{"compound": "Ag4Al7", "space_group": "P1", "system": "Zn_{Ag} defect (site 2 of 4), 1 in 12", "method": "DFT (LDA)", "remark": "doubtful: it includes the strain energy of another functional's geometry", "substitution energy E_sub [eV]": 0.09}
{"compound": "Yb2MnS4", "space_group": "Fd-3m", "system": "neutral Va_{Yb} defect, 28-atom cell", "method": "DFT (PBEsol)", "avg. 1NN radial relaxation around the defect (+ outward, − inward) [Å]": 0.127, "largest displacement of a host atom [Å]": 0.209}
{"compound": "In4GaAl3P8", "space_group": "Cm", "system": "neutral P_{In} defect (site 2 of 3), 32-atom cell", "method": "DFT (r2SCAN)", "avg. 1NN radial relaxation around the defect (+ outward, − inward) [Å]": -0.100, "largest displacement of a host atom [Å]": 0.335}
{"compound": "Ru2Ir2CuAl3", "space_group": "R-3m", "system": "(10-10) face, 3.6 Å film", "method": "hybrid DFT (HSE06)", "density of states N(E) averaged over approximately E_F ± 0.2 eV [states/eV per atom]": 0.482}
{"compound": "Zr8C3N4O", "space_group": "R-3m", "system": "Si_{C} defect, 1 in 6", "method": "DFT (PBEsol)", "substitution energy E_sub [eV]": 3.40}
{"compound": "Sn2SSe3", "space_group": "Pmn21", "system": "two-dimensional (2D) nanosheet, 1 layer", "method": "MGGAC", "remark": "doubtful", "CBM depth below vacuum [eV]": 5.07}
{"compound": "MnFe3Ni8", "space_group": "C2", "system": "Zn substituting for Fe (next to 12 Ni), 1 in 12", "method": "DFT (PBEsol)", "lattice parameter a [Å]": 4.934, "cell length b [Å]": 4.935, "unit cell dimension c [Å]": 10.95, "doped-site bond distance d_avg, averaged over the 12 nearest neighbours [Å]": 2.496, "volume change per atom [%]": 0.176}
{"compound": "ScZnIn2", "space_group": "P4/mmm", "system": "neutral Va_{In} defect, 32-atom cell, from the pure elements", "method": "GAM", "remark": "doubtful: it includes the strain energy of another functional's geometry", "defect formation energy [eV]": 2.27}
{"compound": "BaPb3O4", "space_group": "Pm", "method": "r²SCAN+D3(BJ)", "formation energy [eV atom⁻¹]": -1.72}
{"compound": "ZrTi5C6", "space_group": "C2/m", "system": "neutral Ti vacancy (site 2 of 3), 36-atom cell", "method": "hybrid DFT (HSE06)", "density of states N(E) averaged over approximately E_F ± 0.4 eV [states/eV per atom]": 0.176}
{"compound": "TiBi4", "space_group": "P4/mcc", "system": "(100) face, 13.9 Å film", "method": "vdW-DF", "electron work function [eV]": 4.31}
{"compound": "Ru3RhAl4", "space_group": "I4/mmm", "system": "(100) surface, 8.4 Å film", "method": "HISS", "electron work function [eV]": 4.89}
{"compound": "rock-salt AmP", "system": "(001) face, 14.0 Å film", "method": "PBEsol+SOC", "electron work function [eV]": 3.67}
{"compound": "Pd4BiAs3", "space_group": "Imm2", "system": "(100) face, 9.7 Å film", "method": "DFT (r2SCAN)", "calculated E_gap [eV]": 0.00}
{"compound": "Y3Sc3RhSi2", "space_group": "P-62m", "method": "DFT (LDA)", "remark": "doubtful: it includes the strain energy of another functional's geometry", "formation energy [eV atom⁻¹]": -0.68}
{"compound": "ScCuO2", "system": "(11-20)-oriented film, about 10 Å thick", "method": "DFT (PBEsol)", "CBM depth below vacuum [eV]": 2.02}
{"compound": "Hf3Pt2PdZnIn2", "space_group": "Cm", "system": "neutral Zn interstitial, 27-atom cell", "method": "DFT (PBEsol)", "remark": "doubtful: it relaxed to a cell whose proportions differ from the given one's by over 8%", "density of states N(E) averaged over approximately E_F ± 0.4 eV [states/eV per atom]": 0.400}
{"compound": "TiCuGeSi", "space_group": "P4/nmm", "system": "neutral Va_{Si} defect, 32-atom cell", "method": "r²SCAN+SOC", "density of states N(E) averaged over approximately E_F ± 0.4 eV [states/eV per atom]": 0.460}
{"compound": "SnGeSi6", "space_group": "P3m1", "system": "neutral O interstitial, 32-atom cell, from the pure elements", "method": "hybrid DFT (HSE06)", "remark": "doubtful: it includes the strain energy of another functional's geometry", "defect formation energy [eV]": -2.71}
{"compound": "CaY3Pt8", "space_group": "P3m1", "system": "neutral Y_{Pt} defect (site 4 of 4), 36-atom cell", "method": "hybrid DFT (HSE06)", "density of states N(E) averaged over approximately E_F ± 0.4 eV [states/eV per atom]": 0.433}
{"compound": "Ba4SrSn3O12", "space_group": "Im-3m", "method": "DFT (PBEsol)", "density of states N(E) averaged over approximately E_F ± 0.4 eV [states/eV per atom]": 0.766}
{"compound": "Sc2Zr2Ag", "space_group": "I4/mmm", "system": "neutral Va_{Zr} defect, 25-atom cell", "method": "hybrid DFT (HSE06)", "density of states N(E) averaged over approximately E_F ± 0.4 eV [states/eV per atom]": 0.915}
{"compound": "USb2O6", "space_group": "C2/m", "method": "rVV10", "V/N [Å^3/atom]": 15.3, "measured": "volume = 14.96 Å³/atom (diffraction)"}
{"compound": "InAl4P5", "space_group": "Cm", "system": "Se_{P} defect (site 2 of 5), 10% Se", "method": "hybrid DFT (HSE06)", "calculated widest gap in the density of states around E_F [eV]": 2.134, "calculated gap between the highest occupied and lowest unoccupied levels [eV]": 0.000}